formula	symmetry	case	theory	remark	result	experiment
Au₂MgF₈	C2/m, No. 12	(111̄) face, F-terminated, with F, Au (out of AuF), F (out of AuF), F and Mg beneath	r2SCAN+rVV10	-	out-of-plane displacement of outer fluorine atoms (positive away from the slab centre) -2.42 Å	-
AlMgAgF₆	P3̄1c, No. 163	(101̄2) face, terminated by 3 F, with F beneath	r2SCAN	-	energy of filled surface states above the top of the valence band 0.19 eV; tensile surface stress τ averaged over in-plane directions 0.5 N/m	-
Mo₂Dy₂O₇	I4₁/a, No. 88	-	r2SCAN+U	4f levels left out	calculated smallest valence-to-conduction band separation at the same k-point 1.25 eV	Mo2Dy2O7 (Fd-3m): band gap 0.17 eV (single crystal, 10 K, optical conductivity)
bismuthinite (Bi₂S₃)	Pnma, No. 62	-	r2SCAN+rVV10	-	calculated smallest valence-to-conduction band separation at the same k-point 1.64 eV; calculated band gap with SOC 1.13 eV	band gap 1.3 eV (orthorhombic); Bi2S3 (Pnma): smallest direct gap 1.7 eV (electrodeposited film)
marcasite-type OsTe₂	-	Hᵢ center	HSE06	further charges may be stable	(+/-) charge transition level above the VBM 1.11 eV; (+/-) charge transition level below the CBM 0.02 eV	-
Ti₂PbO₆	C2/m, No. 12	(010) face, Ti2PbO6-terminated, with Ti2PbO6 beneath	r2SCAN	-	γ_surf 1.0 J m-2	-
diamond-cubic Ge	Fd-3m	N on Ge's site next to a vacancy of Ge	HSE06	shallow levels aren't counted	upper limit of the stable charge-state range 0 e; lowest stable net charge -3 e	-
CoBaTeO₆	C2, No. 5	(001) face, terminated by half a layer of Ba, with 3 O beneath, from the bulk band edges	r2SCAN+U	-	valence band maximum below the vacuum level 3.9 eV	-
SnInAu₂Ba	P4/nmm, No. 129	(001) face, terminated by half a layer of Ba, with In beneath	r2SCAN	-	workfunction 2.2 eV	-
GeNb₂O₆	Cc, No. 9	Ga(Ge) center	r2SCAN with HSE06 band edges	-	zero-phonon line for hole capture in charge state -1 1.80 eV; relaxation energy for hole capture in charge state -1 1.06 eV; ⟨ħω⟩ (h⁺ capture, initial q = -1) 46 meV; lower bound on the electron–phonon coupling strength (Huang–Rhys S) for hole capture at defect charge -1 23.1; crossing-point barrier for nonradiative multiphonon hole capture by the center in charge state -1 0.13 eV; PL peak position for radiative hole capture by the -1 charge state 0.74 eV	-
Pd₄Ge	Cmmm, No. 65	(010) face, terminated by 2 Pd, with Ge beneath	r2SCAN	-	γ_surf 1.4 J m-2	-
SiSe₂	I4̄2d, No. 122	As(Se) center, in the growth that favours it most	r2SCAN+rVV10 with HSE06 band edges	-	formation energy at the VBM for charge state +1 0.74 eV; formation energy at the VBM for charge state 0 1.04 eV; formation energy at the VBM for charge state -1 2.58 eV	-
Zn₂GeSiN₄	P2₁, No. 4	Li(Zn) center, site 2a at 0.08 0 0.37	DD-RSH-CAM	further charges may be stable	(0/-) charge transition level above the VBM 1.21 eV; (0/-) charge transition level below the CBM 3.59 eV	-
CdCu₂GeSe₃S	Cm, No. 8	electron self-trapping	r2SCAN	no self-trapped carrier was found	E_ST 0.00 eV	-
chalcopyrite InAgTe₂	-	In(Ag) center	HSE06	further charges may be stable	(2+/0) charge transition level above the VBM 0.89 eV; (2+/0) charge transition level below the CBM 0.10 eV	-
GeS₂	P4₂/nmc, No. 137	(001) face, S-terminated, with Ge beneath, from the bulk band edges	HSE06	-	electron affinity 4.2 eV	-